| Formula | Space group | Case | Functional | Remark | ω_max(Γ) [cm⁻¹] | measured |
|---|---|---|---|---|---|---|
| Hf5S | C2/m | - | DFT (r2SCAN) | without LO-TO splitting | 342 | - |
| HfZr5Al3N3 | Cm | - | DFT-PBEsol | without LO-TO splitting | 543 | - |
| AsLa2Se | Pmmn | - | DFT-PBEsol | without LO-TO splitting | 181 | - |
| Sn5SSe2Te2 | R3m | on the lattice of Pb5SSe2Te2 | DFT-PBEsol | without LO-TO splitting | 182 | - |
| LiAu2SbS4 | I-4 | - | DFT-PBEsol | without LO-TO splitting | 349 | - |
| Mn5Sn | Cmmm | - | DFT-PBEsol | without LO-TO splitting | 298 | - |
| B4 MgSe | - | -4.5% biaxial strain in the (10-10) plane | BLYP | without LO-TO splitting | 291 | - |
| AgK2O4Sb | I-4 | - | DFT (r2SCAN) | without LO-TO splitting | 699 | - |
| AuCaLi | Imm2 | at 4.5 GPa | hybrid DFT (HSE06) | without LO-TO splitting | 401 | - |
| Ni2Ga2Ge | P-3m1 | - | SevenNet-0 (machine-learned potential) | without LO-TO splitting | 223 | - |
| chalcopyrite CuGaS2 | I-42d | -3% uniaxial strain along [110], other dimensions held | DFT-PBEsol | without LO-TO splitting | 374 | unstrained CuGaS2 (chalcopyrite, I-42d): highest zone-centre phonon = 372 cm⁻¹ (Raman spectroscopy) |
| Ge3LaMg4 | P4/mmm | - | DFT (r2SCAN) | without LO-TO splitting | 305 | - |
| AlCu3 | I4/mmm | - | MACE-MPA-0 (machine-learned potential) | without LO-TO splitting | 285 | - |
| PbSe2 | I4/mcm | +1.5% biaxial strain in the (001) plane, other dimensions held | DFT (LDA) | without LO-TO splitting | 255 | - |
| AlGaInSb3 | Cc | - | DFT (r2SCAN) | without LO-TO splitting | 311 | - |
| SSe3SnZr | P3m1 | at 0.5 GPa | PET-MAD-S 1.6+D3(BJ) (machine-learned potential) | without LO-TO splitting | 304 | - |
| ordered In1.5Ga0.5NAs | Cm | -1% biaxial strain in the (010) plane | DFT (r2SCAN) | without LO-TO splitting | 555 | - |
| CSi | Imm2 | at 15 GPa | DFT-PBEsol | without LO-TO splitting | 1013 | CSi (3-layer polytype, F-43m) at ambient pressure: highest zone-centre phonon = 795 cm⁻¹ (Raman) |
| VAl2W3 | P4/mmm | - | hybrid DFT (HSE06) | without LO-TO splitting | 360 | - |
| In4Sr | I4/mmm | - | PET-MAD-S 1.6 (machine-learned potential) | without LO-TO splitting | 177 | - |
| ordered Cd0.25Zn0.75S | P-4m2 | on the lattice of CdZn3Se4 | PET-MAD-S 1.6 (machine-learned potential) | without LO-TO splitting | 269 | - |
| YNiAuZn | R3m | +0.75% biaxial strain in the (0001) plane | SevenNet-l3i5 (machine-learned potential) | without LO-TO splitting | 189 | - |
| Ag3Zn5 | Cmmm | - | DFT-PBEsol | without LO-TO splitting | 188 | - |
| CoPdSc2 | P4/mmm | - | HISS | doubtful; without LO-TO splitting | 289 | - |
| Cd2Fe | Cmcm | on the lattice of FeZn2 | SevenNet-0 (machine-learned potential) | without LO-TO splitting | 328 | - |
| BaNO2Ta | P4mm | - | DFT-PBEsol | without LO-TO splitting | 674 | - |
| B20 AlPt | P213 | -0.8% biaxial strain in the (111) plane | DFT (r2SCAN) | without LO-TO splitting | 349 | - |
| SnGe2STe2 | P3m1 | at 2 GPa | DFT-PBEsol | without LO-TO splitting | 212 | - |
| ordered BaZr0.5Ti0.5N2 | P4mm | +2.4% biaxial strain in the (001) plane | MACE-MPA-0 (machine-learned potential) | without LO-TO splitting | 745 | - |
| Sc3In2GaN6 | Amm2 | - | SevenNet-l3i5 (machine-learned potential) | without LO-TO splitting | 565 | - |
| kesterite Cu2GeS4Zn | I-4 | -1.5% biaxial strain in the (110) plane | hybrid DFT (HSE06) | without LO-TO splitting | 391 | - |
| 1T-HfSe2 | P-3m1 | -2.4% uniaxial strain along [11-20] | PET-OMAD-S+D3(BJ) (machine-learned potential) | without LO-TO splitting | 228 | - |